Ba(SCN)2 (barium thiocyanate) [C2/c] by HSE06 -> calculated Eg (direct) 5.10 eV, calculated E_gap with SO coupling 5.10 eV
Mg2Si2As3P [C2] by r²SCAN -> calculated Eg (direct) 1.51 eV
Mo2TeSe3 [P3m1] by HSE06 -> calculated Eg (direct) 1.34 eV, calculated E_gap with SO coupling 1.05 eV [experiment: Mo2TeSe3 (alloy, P63/mmc): optical gap 1.42 eV (1 layer, photoluminescence peak)]
double perovskite Sr2InTaO6 by HSE06 -> calculated Eg (direct) 6.01 eV, calculated E_gap with SO coupling 5.86 eV, crystal density 7.04 g cm⁻³, energy above the lowest-energy combination of other phases -40 meV per atom [experiment: band gap 3.84 eV (powder, diffuse reflectance)]